PBEsol run on Na2AuBi in Cmcm finished: lattice constant a = 9.457 Å, unit cell dimension b = 7.588 Å, lattice constant c = 5.825 Å, volumetric mass density = 7.182 g/cm3, mean nearest-neighbour distance = 2.978 Å; vs measured: a = 9.447 Å (single crystal, single-crystal X-ray diffraction, on the paper's own axes)
PET-OMat-S (machine-learned potential) run on tetragonal Ni4Mn4Fe in I4/mmm (remark: not the ground state) finished: lowest Γ-point phonon frequency excluding acoustic modes (imaginary reported as negative) = 161.9 1/cm
PBEsol run on tetragonal SnNiPd2 in P4/mmm finished: mean Fermi velocity ⟨v_F⟩ = 1.751 10⁵ m/s, shear modulus (VRH average) = 73.08 GPa, isotropic Young's modulus in the Voigt–Reuss–Hill (VRH) scheme = 193.2 GPa, elastic stiffness c11 = 250.0 GPa, elastic stiffness c12 = 148.8 GPa, elastic stiffness c13 = 142.4 GPa
PBEsol run on AlSb in Pa-3 finished: atomic volume = 26.6 Å³ per atom; vs measured: AlSb (F-43m): volume = 28.86 Å³/atom (diffraction)
SG4 run on rhombohedral ZnBa3O4 in R-3c finished: CBM effective mass = 0.98 m_e
LDA run on KLaHfTiO6 in F-43m finished: E_f = -3.51 eV atom⁻¹
r2SCAN run on orthorhombic Ga2ScY5O2 in Amm2, +3% shear deformation between [010] and [100] finished: electronic DOS in a window of about ±0.2 eV centered on the Fermi energy = 0.686 states/eV per atom, energy difference ΔE with respect to the unstrained lattice = 3.178 meV/atom, τ = 1.664 GPa
rMS-RPBEl run on TaNbBiO7F in Amm2 finished: atomic volume = 13.1 Å³ per atom
HSE12 run on rhombohedral tantalum ditelluride (TaTe2) in R-3m finished: electronic DOS in a window of about ±0.2 eV centered on the Fermi energy = 0.482 states/eV per atom
SCAN+rVV10 run on V6GaN in R-3 (remark: doubtful: it includes the strain energy of another functional's geometry) finished: E_f = -0.47 eV atom⁻¹
optB86b-vdW run on tetragonal Cr2ThGe2 in I4/mmm (remark: doubtful: it includes the strain energy of another functional's geometry) finished: E_f = -0.35 eV atom⁻¹
r2SCAN+D3(BJ) run on rhombohedral ZrTeClI in R3m finished: CBM effective mass = 1.15 m_e
rev-vdW-DF2 run on rhombohedral SiSb2Te4 in R-3m, ordered R-3m structure with 20% unlike-atom pairs finished: atomic volume = 29.9 Å³ per atom
PET-OMat-S (machine-learned potential) run on MgCd3Zr4Bi4 in Amm2 (remark: without LO-TO splitting) finished: highest optical phonon frequency at Γ = 216 1/cm
r2SCAN run on Mn4Ru8SbAs3 in Pm-3m, -2.25% uniaxial strain along [001], other dimensions held finished: net magnetization = 1.01 μB/atom
PET-OMat-S (machine-learned potential) run on monoclinic Zn4Ru2Lu3 in C2/m, in the La3Ru2Zn4 lattice finished: B_0 = 22 GPa
PET-MAD-S 1.6 (machine-learned potential) run on vacancy-ordered double perovskite SnK2I6 in Fm-3m finished: shear modulus (VRH average) = 4.82 GPa, isotropic Young's modulus in the Voigt–Reuss–Hill (VRH) scheme = 12.73 GPa, elastic stiffness c11 = 15.09 GPa, elastic stiffness c12 = 10.18 GPa, elastic stiffness c44 = 7.55 GPa, Poisson's ratio ν_H in the Hill approximation = 0.320
r2SCAN run on monoclinic trizinc diantimonide (Zn3Sb2) in C2/m, (010) plane strained biaxially by -2.4% finished: distance from Sb to its farthest first-shell neighbor = 3.266 Å, lattice strain Δd/d_0 of the (010) planes = 1.507 %
HSE12+SOC run on monoclinic ordered Ta2.5Nb1.5N3 in C2/m finished: theoretical band gap = 0.00 eV
r2SCAN run on rhombohedral Ti2SnSrO6 in R3, pressurized to 4 GPa finished: theoretical lowest direct bandgap = 2.345 eV
HSE06 run on trigonal Al2Au3PdCa2 in P3m1 finished: electronic DOS in a window of about ±0.2 eV centered on the Fermi energy = 0.416 states/eV per atom
SOGGA11 run on HfMn2Al5 in I4/mmm finished: electronic DOS in a window of about ±0.4 eV centered on the Fermi energy = 0.450 states/eV per atom, maximum spin magnetic moment on a single atom = 2.078 Bohr magnetons
PBEsol run on trigonal Zn2MgF6 in P-31m finished: CBM effective mass = 0.48 m_e
MACE-MPA-0 (machine-learned potential) run on Ag2CuAl4 in R3m, -2% biaxial strain in the (0001) plane finished: atomic volume = 15.5 Å³ per atom